Computed values

H (space group #65) (sheared by +2.25% between the [010] and [100] axes) was studied in r2SCAN+D3(BJ), where its ΔE vs. the undeformed cell equals 0.034 meV per atom and its shearing stress equals 0.030 GPa.
LuCo4B (space group #191) was studied in MACE-MPA-0 (machine-learned potential), where its volume equals 12 A^3/atom.
Within GGA-PBEsol, BeCd2HgTe4 (space group Pmm2) is found to have an a of 4.413 angstrom, a b of 8.836 angstrom, a cell parameter along the c axis of 6.325 angstrom, a ρ_calc of 6.362 g/cc and a mean nearest-neighbor separation of 2.628 angstrom.
Ge2BiSbTe5 (space group #8) was studied in r²SCAN, where its theoretical minimum direct energy gap equals 0.289 eV.
CuAu-ordered GaAlN2 (space group P-4m2) (+3% biaxial strain in the (110) plane, other dimensions held) was studied in GW (G₀W₀@PBE), where its theoretical minimum direct energy gap equals 3.437 eV.
Hf3Ti2N5 (space group R-3m) was studied in GGA-PBEsol, where its average DOS within approximately ±0.2 eV of the Fermi level equals 0.379 states/eV per atom.
Within GW (G₀W₀@PBEsol), MgO (space group P42/mnm) (+2% uniaxial strain along [001], other dimensions held) is found to have a theoretical E_gap of 5.5 eV. In experiments on unstrained MgO (Fm-3m), the band gap is 7.83 eV.
Within HSE06@PBE, BiSb3SeTe5 (space group #8) ((100) in-plane biaxial strain of -1.2%) (remark: doubtful: the gap is so narrow that the bands may be crossed or inverted) is found to have a theoretical E_gap of 0.1 eV.
Within GGA-PBE, InSn (space group #67) is found to have a minimum optical phonon frequency ω_min at the Γ point (imaginary modes negative) of 16.37 1/cm.
Within GGA-PBEsol, KNiPS4 (space group #136) (remark: doubtful) is found to have a direction-averaged hole mass m_h (harmonic mean) of 4.308 mₑ.
tetragonal BaTiO3 (space group #99) (at a pressure of 2 GPa) was studied in rigid-ion Morse (force field) (remark: doubtful; without LO-TO splitting), where its maximum zone-center phonon frequency (no LO-TO splitting) equals 654 1/cm. In the lab, BaTiO3 (P4mm) at ambient pressure shows a highest zone-centre phonon of 519 cm⁻¹ (polycrystal, Raman).
Within r²SCAN, Ba2HfPbO6 (space group #123) (+2.4% uniaxial strain parallel to [001]) is found to have an average strain perpendicular to the loading direction of -0.497 %.